Simulation summary

Formula & Space group & System & Functional & Remark & Valence band maximum below the vacuum level [eV] & measured \\
\hline
Mo$_{3}$S$_{4}$Se$_{2}$ & - & two-dimensional structure & DFT-LDA & - & 5.8 & - \\
ordered In$_{0.5}$Ga$_{0.5}$N & P3m1 & (11$\bar{2}$0) facet, t$_{film}$ = 6.7 Å & revPBE+D3(BJ) & - & 5.3 & - \\
potassium aluminium molybdate & P$\bar{3}$m1 & (10$\bar{1}$0) facet, t$_{film}$ = 9.7 Å & DFT (PBEsol) & - & 6.4 & - \\
InGaNAs & P3m1 & (11$\bar{2}$0) facet, t$_{film}$ = 7.6 Å & DFT (PBE) & - & 5.1 & - \\
orthorhombic stannous selenide & Pnma & two-dimensional structure, 2 monolayers & rev-vdW-DF2 & - & 4.5 & SnSe (orthorhombic (GeS-type, Pnma)): ionisation energy 4.92 eV ((100) face, XPS secondary cut-off) \\
ordered Rb$_{0.5}$Na$_{0.5}$Cl$_{0.5}$I$_{0.5}$ & P4mm & (110) facet, t$_{film}$ = 9.7 Å & SCAN & - & 6.0 & - \\
Y2Sc3N5 & Immm & (010) surface, 9.3 Å film & optB88-vdW & - & 3.6 & - \\
Si2N2O & - & (110) film, about 9 Å thick & PW91 & - & 6.7 & - \\
Pb5S4Se & C2/m & (100) surface, 6.2 Å film & PW91 & - & 4.7 & - \\
ordered MoSe$_{0.5}$Te$_{1.5}$ & P2$_{1}$/m & two-dimensional structure, 2 monolayers & rev-vdW-DF2 & - & 4.8 & - \\
Al3In3Se4S2 & - & sheet & PBEsol+D3(BJ) & doubtful & 6.1 & - \\
2H beta-gallium monoselenide & - & two-dimensional structure, number of layers: 1 & PBE+D3(BJ) & - & 5.8 & GaSe (phase not stated): ionisation energy 5.4 eV \\
Al$_{3}$PAs$_{2}$ & I$\bar{4}$m2 & (100) facet, t$_{film}$ = 6.0 Å & PBEsol+D3(BJ) & - & 5.3 & - \\
B4 magnesium monosulfide & - & (10$\bar{1}$0) facet, t$_{film}$ = 3.5 Å & DFT (PBEsol) & - & 6.4 & - \\
Cs$_{2}$TiBrICl$_{4}$ & I4mm & (100) facet, t$_{film}$ = 3.7 Å & DFT-LDA & - & 6.3 & - \\
ordered GaSe$_{0.5}$S$_{0.5}$ & P3m1 & two-dimensional structure, 3 monolayers & HSE06@PBE & doubtful & 6.3 & - \\